Calculated properties

When WMoS2Te2 in P-6m2 (+1% uniaxial strain along [0001]) is calculated with DFT (LDA), the V/N is 20.2 Å³ per atom.
When HP3-SiS2 is calculated with PBE+D3(BJ), the V/N is 21.3 Å³ per atom. When it is measured, the volume is 21.34 Å³/atom (diffraction).
We ran HSE06@PBE on SrAl2ZrO6 in No. 155 and found that its calculated lowest direct band-gap energy E_dir is 5.528 eV.
We ran DFT (PBEsol) on SnSi11 in No. 115 (+2% biaxial strain parallel to (001)) and found that its V/N is 21.6 Å³ per atom.
When hcp Ru in No. 194 (-0.8% biaxial strain parallel to (10-10)) is calculated with DFT (PBE), the lowest optical phonon frequency at Γ (imaginary shown as negative) is 195.9 1/cm.
We ran r²SCAN+rVV10 on TiSeTe in No. 187 and found that its electronic density of states near the Fermi level (within about 0.2 eV) is 0.422 states/eV per atom.
We ran PBE+U on ScCd3MnO6 in No. 167 and found that its magnetic moment per atom is 0.36 μB per atom.
We ran DFT (PBE) on Rb5AgSe3 in No. 189 and found that its harmonic average of the effective mass of holes over crystal directions is 2.679 m_0.
When cubic CsSnBr3 in No. 221 is calculated with PBEsol+D3, the polycrystalline P-wave velocity is 3.167 km/s, the aggregate shear-wave velocity VS is 1.709 km/s and the Debye temperature (elastic) is 170.2 K.
We ran DFT (PBE) on ordered ZnS0.5Se0.5 in No. 115 and found that its enthalpy of formation is -0.73 eV per atom.
When Ni5Ge3 in No. 15 (external pressure of 20 GPa) is calculated with PW91, the electronic density of states near the Fermi level (within about 0.4 eV) is 0.515 states/eV per atom.
When BeZnSTe in No. 8 (+1.6% biaxial strain parallel to (001)) is calculated with HSE06@PBE, the calculated lowest direct band-gap energy E_dir is 2.692 eV.
When GeCr2O4 in I212121 is calculated with DFT (r2SCAN), the magnetic moment per atom is 0.00 μB per atom.
We ran DFT (LDA) on NbSi4C5 in I-4m2 and found that its calculated Eg is 0.00 eV.
We ran r²SCAN+rVV10 on 2H-WTe2 in No. 194 and found that its C33 is 44.38 GPa, its C44 is 19.09 GPa and its polycrystalline Poisson's ratio ν (Hill average) is 0.182.
We ran DFT (PBEsol) on Na2Ge2Se5 in No. 63 (-0.8% [010] uniaxial strain) and found that its unit-cell edge length a is 13.38 angstrom, its length of lattice vector b is 13.27 angstrom, its unit cell dimension c is 10.99 angstrom, its mass per unit volume is 3.992 g/cm^3, its average distance from each atom to its closest neighbor is 2.491 angstrom and its shortest Se–X distance (X in the first shell) is 2.304 angstrom. In the lab, Na2Ge2Se5 (Cmcm) shows a = 13.507, b = 13.363, c = 11.034 Å (diffraction, on the paper's own axes). In the lab, unstrained Na2Ge2Se5 (orthorhombic, first modification) shows a density of 4 g/cm³ (experimental density).
We ran DFT (r2SCAN) on TaCo2Al in No. 123 (nonmagnetic calculation) and found that its calculated Eg is 0.00 eV.
We ran SevenNet-0 (machine-learned potential) on an ultrathin sheet of CuCl2 (uniaxial strain εyy = -1.5%, y in-plane and ⊥ shortest lattice vector) and found that its strain energy Es is 0.218 meV per atom and its uniaxial stress as force per unit width (positive for tension) is -0.112 N/m.
We ran rev-vdW-DF2 on Sn4PtTe10 in No. 164 (external pressure of 4 GPa) and found that its unit-cell edge length a is 4.140 angstrom, its unit cell dimension c is 28.19 angstrom, its mass per unit volume is 7.723 g/cm^3, its average distance from each atom to its closest neighbor is 2.931 angstrom, its shortest Pt–X distance (X in the first shell) is 2.721 angstrom and its longest Pt–X distance (X = first-shell neighbor) is 2.721 angstrom.
When LaYO3 in No. 156 (+2% [11-20] uniaxial strain) is calculated with DFT (PBEsol) (remark: without LO-TO splitting), the top zone-centre optical mode is 493 1/cm.
We ran DFT (PBEsol) on CuSnO3 in No. 148 (remark: doubtful: it includes the strain energy of another functional's geometry) and found that its enthalpy of formation is -0.99 eV per atom.
When Ga2Al2AsSb3 in R3m (-2.25% uniaxial strain along [0001]) is calculated with DFT (PBEsol), the calculated Eg is 0.32 eV.
We ran Tersoff (force field) on ordered Ge0.125Si0.875 in No. 6 and found that its lowest optical phonon frequency at Γ (imaginary shown as negative) is 136.6 1/cm.
We ran MACE-MPA-0+D3(BJ) (machine-learned potential) on CdCl2-type NiCl2 ((0001) biaxial strain, ε∥ = -4.5%, ε⊥ = 0) and found that its strain energy Es is 42.23 meV per atom and its ⟨σ∥⟩ (tension positive) is -7.991 GPa.
When NbWN2Br2 in No. 187 is calculated with PET-OMat-S (machine-learned potential), the V/N is 16.1 Å³ per atom.
When ordered Ge0.25Si0.75 in No. 160 ((0001) biaxial strain, ε∥ = +3%, ε⊥ = 0) is calculated with Tersoff (force field), the strain energy Es is 25.00 meV per atom and the ⟨σ∥⟩ (tension positive) is 6.065 GPa.
When WHfS3Se in No. 156 is calculated with rev-vdW-DF2, the enthalpy of formation is -1.05 eV per atom.
When GaAlB2N4 in No. 8 is calculated with DFT (LDA) (remark: doubtful: it includes the strain energy of another functional's geometry), the enthalpy of formation is -1.11 eV per atom.
When CdMnTe2 in No. 123 is calculated with DFT (PBE) (remark: not the ground state), the enthalpy of formation is -0.12 eV per atom.
We ran PBE+U on GdBSiO5 in No. 152 and found that its unit-cell edge length a is 6.712 angstrom and its unit cell dimension c is 6.758 angstrom.
When Pb2Hg2SeTe3 in Pm (on the lattice of Cd2Hg2SeTe3) is calculated with DFT (PBEsol) (remark: doubtful), the electronic density of states near the Fermi level (within about 0.2 eV) is 0.073 states/eV per atom.
We ran vdW-DF-cx on CuZn4As3 in No. 187 and found that its calculated Eg is 0.00 eV.